Simulation summary

pyrochlore Ti₂Yb₂O₇ / HSEsol / second-order elastic constant C33: 397 GPa / second-order elastic constant C44: 112 GPa / second-order elastic constant C66: 112 GPa
cubic ZrB₁₂ (space group Fm-3m) / vdW-DF2 / second-order elastic constant C33: 423 GPa / second-order elastic constant C44: 242 GPa / second-order elastic constant C66: 242 GPa [experiment: C44 = 265 GPa (low-temperature measurement)]
bixbyite In₂O₃ / B3LYP / second-order elastic constant C33: 246 GPa / second-order elastic constant C44: 63.3 GPa / second-order elastic constant C66: 63.3 GPa
NaCl-type TbN / vdW-DF-cx / second-order elastic constant C33: 368 GPa / second-order elastic constant C44: 119 GPa / second-order elastic constant C66: 119 GPa
cyanospinel K₂CdC₄N₄ / revPBE / second-order elastic constant C33: 17.2 GPa / second-order elastic constant C44: 3.3 GPa / second-order elastic constant C66: 3.3 GPa
CdTe / BLYP / second-order elastic constant C33: 40.2 GPa / second-order elastic constant C44: 17.8 GPa / second-order elastic constant C66: 17.8 GPa [experiment: C44 = 20.44 GPa (zincblende, 300 K)]
skutterudite Ru₄LaSb₁₂ / vdW-DF-cx / second-order elastic constant C33: 208 GPa / second-order elastic constant C44: 40.2 GPa / second-order elastic constant C66: 40.2 GPa
hcp Re / r²SCANh / second-order elastic constant C33: 753 GPa / second-order elastic constant C44: 157 GPa / second-order elastic constant C66: 204 GPa [experiment: C33 = 682.82 GPa (hcp, single crystal, 298 K, adiabatic), C44 = 160.6 GPa (hexagonal, single crystal, 298 K), C66 = 171.4 GPa (hexagonal, single crystal, 298 K)]
rock-salt AgBr / AM05 / second-order elastic constant C33: 66.0 GPa / second-order elastic constant C44: 7.3 GPa / second-order elastic constant C66: 7.3 GPa [experiment: C44 = 7.2 GPa (300 K)]
EuTiO3 (space group Pm-3m) / r²SCAN+D4 / second-order elastic constant C33: 371 GPa / second-order elastic constant C44: 108 GPa / second-order elastic constant C66: 108 GPa [experiment: C44 = 116.3 GPa (cubic perovskite, single crystal, 288 K, resonant ultrasound spectroscopy)]
wolframite TaInO₄ / RPBE / second-order elastic constant C33: 269 GPa / second-order elastic constant C44: 69.9 GPa / second-order elastic constant C66: 51.5 GPa
AlB2-type ZrB₂ (space group P6/mmm) / r²SCAN+rVV10 / second-order elastic constant C33: 446 GPa / second-order elastic constant C44: 260 GPa / second-order elastic constant C66: 264 GPa [experiment: C33 = 436 GPa (single crystal, 300 K, rectangular parallelepiped resonance), C44 = 248 GPa (hexagonal), C66 = 255.4 GPa (single crystal, 300 K, rectangular parallelepiped resonance)]